Computed values

formula, symmetry, system, method, result, observed
barium orthotitanate, I4/mmm, "(001) face, 13.5-Å-thick slab", GGA-PBE, E_vac − E_VBM 3.24 eV, -
GeNiSi, F4̄3m, "(110) face, 7.8-Å-thick slab", GGA-PBEsol, average nearest-neighbour interatomic distance 2.354 Å; slab thickness d between the centres of the outermost atoms 6.074 Å; shortest interatomic contact 2.281 Å, -
Zr₂TaC, P6₃/mmc, "oxygen on the carbon site, x_O = 25%", GGA-PBEsol, density of states within about 0.4 eV of the Fermi energy 0.812 states/eV per atom, -
greenockite (cadmium sulfide), -, "(112̄0) face, 12.4-Å-thick slab", GGA-PBEsol, E_vac − E_VBM 6.07 eV, CdS (P63mc): ionisation energy = 7.21 eV
chalcopyrite beryllium silicon nitride, -, "(110) face, 8.6-Å-thick slab", GGA-PBE, calculated band-gap energy 2.67 eV, -
KO₃Cl phase II, -, -, HSE06@PBE, "calculated direct gap Eg,dir 6.704 eV", KO3Cl (P21/m): band gap = 8.0 eV (reflection and photoemission yield spectra)
akimotoite (magnesium metasilicate), R3̄, -, GGA-PBE, formation energy per atom -2.70 eV/atom, "formation enthalpy = -1509 kJ/mol (akimotoite, 298 K)"
SrAl₂Si₂, P3̄m1, "(112̄0) face, 8.4-Å-thick slab", WC, E_vac − E_VBM 3.65 eV, -